La2Nb3Si4 in Pnma
functional: DFT (r2SCAN)
bulk modulus: 118 GPa

CoRuAl2 in Fm-3m, neutral Co vacancy
functional: DFT (r2SCAN)
change of the net moment by a vacancy: 1.29 μB

monoclinic Co19Si8B4 in C2
functional: DFT (r2SCAN)
volume: 10 Å³ per atom

rhombohedral Cd7Zn24GaPTe31 in R3m
functional: HSEsol
volume: 29 Å³ per atom

tetragonal CaZn(CO3)2 in P-4
functional: an estimate of Ce³⁺'s light (PBEsol ΔSCF and a learned potential's force constants)
estimated Stokes shift of Ce³⁺: 0.32 eV
estimated width of each of Ce³⁺'s two emission bands at 300 K: 241 meV

orthorhombic IrSbS in Pca2_1
functional: a search for surface states (r2SCAN)
calculated part of the gap that surface states fill: 0.45 eV
calculated reach of filled surface states into the gap: 0.36 eV
calculated reach of empty surface states into the gap: 0.09 eV

cubic K3Ca12Bi4Se3I3Br6 in Pm-3n
functional: DFT (r2SCAN)
volume: 33 Å³ per atom

triclinic Lu8O11 (-1 3 1) in P-1
functional: DFT (r2SCAN)
ionization energy: 3.0 eV

trigonal Mg3Se2S in P-3m1
functional: hybrid DFT (HSE06)
calculated least direct gap: 3.73 eV
calculated band gap with spin-orbit coupling: 2.67 eV

KCaSb in P4/nmm
functional: hybrid DFT (HSE06)
calculated band gap: 2.2 eV

orthorhombic Zr15WN16 in Cmmm
functional: DFT (r2SCAN)
density: 7.73 g/cm³
cohesive energy: 7.12 eV/atom
states at Fermi level: 0.28 per eV per atom

monoclinic Rb2(SH)(SeH) in Pm
functional: hybrid DFT (HSE06)
calculated band gap: 3.9 eV